Calculated properties

| formula | symmetry | case | method | calculated band gap [eV] | experiment |
|---|---|---|---|---|---|
| ZnV2O6 | C2, No. 5 | - | hybrid DFT (HSE06) | 4.24 | ZnV2O6 (C2/m): band gap = 2.09 eV (powder, diffuse reflectance) |
| CaCuPN | P4/nmm, No. 129 | - | revTPSS | 0.00 | - |
| K3O4Br | I4/mmm, No. 139 | - | hybrid DFT (HSE06) | 0.00 | - |
| ordered MgSe0.5Te0.5 | P4/mmm, No. 123 | +2.25% [100]/[001] shear strain | DD-PBE0 | 1.30 | - |
| Na4Ca4As3P | P-43m | - | optB86b-vdW | 1.66 | - |
| CsSnTe2S | P1, No. 1 | - | DD-RSH-CAM | 1.56 | - |
| Tl2CdPbBr6 | R3, No. 146 | - | hybrid DFT (HSE06) | 3.18 | - |
| hexagonal diamond Si | P6_3/mmc, No. 194 | under uniaxial strain of +1% in the [0001] direction | DFT-LDA | 0.32 | unstrained Si (4-layer polytype, P63/mmc): band gap = 1.2 eV (optical transmission) |
| PtZnF6 | R-3, No. 148 | - | TPSS | 2.37 | - |
| Ta3HfC4 | Pmmm | on the lattice of Ta3TiC4 | hybrid DFT (HSE06) | 0.00 | - |
| MgY2F8 | C2/m, No. 12 | under uniaxial strain of +1.5% in the [010] direction | hybrid DFT (HSE06) | 9.54 | - |
| Hf2SnS2Se4 | P3m1, No. 156 | +3% equibiaxial strain in (0001) | MS1 | 0.85 | - |
| Mg2HgZn2Te5 | R3m, No. 160 | +6.75% [0001]/[11-20] shear strain | DD-r2SCANH | 1.71 | - |
| Ga2B2AsP3 | Pm, No. 6 | in the Al2B2AsP3 lattice | r2SCAN-L | 0.55 | - |
| GaAl3N3As | Pm | -0.8% uniaxial strain along [100] | DFT (PBEsol) | 0.00 | - |
| Cd2Hg2ZnSe5 | R3m, No. 160 | - | HISS | 0.93 | - |